Calculated properties

| compound | space group | system | functional | remark | result | expt. |
|---|---|---|---|---|---|---|
| trigonal Cd4Zn4SSe7 | P3m1 | neutral vacancy on the Cd sublattice (VCd) (site 4 of 4), 48-atom cell, from the pure elements | SevenNet-l3i5 (machine-learned potential) | - | formation energy E_f 2.51 eV | - |
| orthorhombic LaZrCu(001) surface | Cmcm | 9.9 Å film | r2SCAN | - | E_vac − EF 3.37 eV | - |
| hexagonal Sc3NiAl3Si2(10-10) surface | P-62m | 22.7 Å film | r2SCAN | - | E_vac − EF 3.41 eV | - |
| Co2PtNi8 | C2/m | (100) surface, 12.3 Å film | HSE06 | doubtful: it includes the strain energy of another functional's geometry | surface energy per unit area 1.59 J/m2 | - |
| Mn6GeSi | P4/mmm | neutral Mn vacancy (next to 4 Ge and 8 Mn), 32-atom cell, from the pure elements | PET-OMat-S (machine-learned potential) | - | formation energy E_f 1.49 eV | - |
| orthorhombic NbPt2 | Immm | Ga incorporated on the Pt sublattice (GaPt), 1 in 18 | r2SCAN+SOC | doubtful: it includes the strain energy of another functional's geometry | energy of substitution 0.34 eV | - |
| monoclinic Au3InAl | P21/m | - | PBEsol | - | bulk modulus B 106 GPa | - |
| Ti2CSb | P63/mmc | - | TM | - | N(E) within ~0.2 eV of EF 0.680 states/eV per atom | - |
| monoclinic IrBi2 | C2/m | - | r2SCAN | - | lowest optical phonon frequency at Γ (imaginary shown as negative) 51.62 cm⁻¹ | - |
| monoclinic In6N2P3Sb | Pm | neutral antisite In on the P sublattice (InP) (site 1 of 3), 24-atom cell | TM | - | N(E) within ~0.4 eV of EF 0.254 states/eV per atom | - |
| orthorhombic Hg2Zn3Se4Te(010) surface | Imm2 | 6.3 Å film | r2SCAN | - | IP 5.02 eV | - |
| Ta2GeO6 | Cc | S substituting for O (site 4 of 6), 1 in 24 | HSE06 | - | unit-cell edge length a 17.16 Å; lattice parameter b 4.937 Å; c-axis length 5.614 Å; avg. dopant–NN distance (3 neighbors) 2.372 Å; volumetric strain based on volume per atom 4.155 % | - |
| In4GaAl3N8 | Pm | Cd substituting for In (site 2 of 4), 1 in 8 | r2SCAN | - | unit-cell edge length a 7.893 Å; lattice parameter b 3.285 Å; c-axis length 8.025 Å; avg. dopant–NN distance (4 neighbors) 2.241 Å; volumetric strain based on volume per atom 0.197 % | - |
| trigonal Ir2Rh(10-11) surface | P-3m1 | 11.0 Å film | HSE06 | - | calculated VBM–CBM gap 0.00 eV | - |
| trigonal PbCd2STe2(11-20) surface | P3m1 | 4.7 Å film | MACE-MPA-0 (machine-learned potential) | - | surface energy per unit area 0.15 J/m2 | - |
| hexagonal Yb5Si3 | P63/mcm | - | MS-PBEl | doubtful: it includes the strain energy of another functional's geometry | formation energy per atom -0.32 eV/atom | formation enthalpy = -386.4 kJ/mol (298 K, Knudsen effusion mass spectrometry and weight loss) |
| Na3BrI2 | I4/mmm | (110) surface, 15.7 Å film | HSE06 | - | calculated VBM–CBM gap 4.81 eV | - |
| cubic Ca4Al6O13 | I-43m | As incorporated on the O sublattice (AsO) (3-fold site), 1 in 26 | evGW0@r2SCAN | - | calculated maximum gap around the Fermi energy 3.730 eV; calculated E_LUMO − E_HOMO 3.730 eV | - |
| TiPt2CuAl2 | P2/m | (110) surface, 3.8 Å film | HSEsol | - | E_vac − EF 4.30 eV | - |
| Mg2GaHg5Te8 | P1 | close pair | MS-PBEl | doubtful | total spin magnetic moment of the cell 0.497 μ_B; maximum spin magnetic moment on a single atom 0.061 μ_B | - |
| tetragonal La2RhAu3Zn4 | P-4m2 | neutral vacancy on the Au sublattice (VAu) (5-fold site), 30-atom cell | r2SCAN | - | mean radial shift ⟨Δr⟩ of the defect's first neighbours (negative if inward) -0.216 Å; displacement d_max of the most displaced host atom 0.284 Å | - |
| tetragonal GaPSe4 | P-42c | S incorporated on the Se sublattice (SSe), 1 in 32 | r2SCAN+D3(BJ) | - | unit-cell edge length a 6.090 Å; c-axis length 8.893 Å; avg. dopant–NN distance (2 neighbors) 2.187 Å; volumetric strain based on volume per atom -0.302 % | - |
| Ti3CoS6 | R-3 | neutral Ti vacancy (site 1 of 2), 30-atom cell | PBEsol | doubtful | degree of spin polarisation around EF -0.21 %; total spin magnetic moment of the cell 0.238 μ_B | - |
| tetragonal Ca2PtAu(110) surface | P4/mmm | 7.4 Å film | HSE06 | doubtful: it includes the strain energy of another functional's geometry | surface energy per unit area 0.69 J/m2 | - |
| orthorhombic Ca2Pt3CuAl4 | C222 | Ni incorporated on the Al sublattice (NiAl) (site 1 of 3), 1 in 12 | HSE06 | - | energy of substitution 1.62 eV | - |
| tetragonal SrCaSi4(100) surface | I-4m2 | 10.8 Å film | HSE06 | - | E_vac − EF 3.29 eV | - |
| cubic BaRa3F8 | Pm-3m | - | r2SCAN+D3(BJ) | - | harmonic average of the effective mass of holes over crystal directions 3.285 m0; maximum phonon frequency at Γ (simulation cell) 310.4 cm⁻¹; formation energy referenced to the Fm-3m phases of RaF2 and BaF2 2.242 meV/atom | - |
| Sn4SbP2 | R-3m | (10-11) surface, 7.0 Å film | PBEsol | - | N(E) within ~0.2 eV of EF 0.326 states/eV per atom | - |
| orthorhombic TiWSi | Pnma | neutral vacancy on the Ti sublattice (VTi), 24-atom cell, from the pure elements | PBEsol | - | formation energy E_f 3.78 eV | - |
| orthorhombic YAgSi | Pnma | - | PET-MAD-S 1.6 (machine-learned potential) | - | formation energy per atom -0.66 eV/atom | - |
| tetragonal SrPd3Si | P4/nmm | - | LDA | - | N(E) within ~0.4 eV of EF 0.407 states/eV per atom | - |
| monoclinic Ag2TeS3(010) surface | Cc | 17.0 Å film | r2SCAN | - | IP 5.29 eV | - |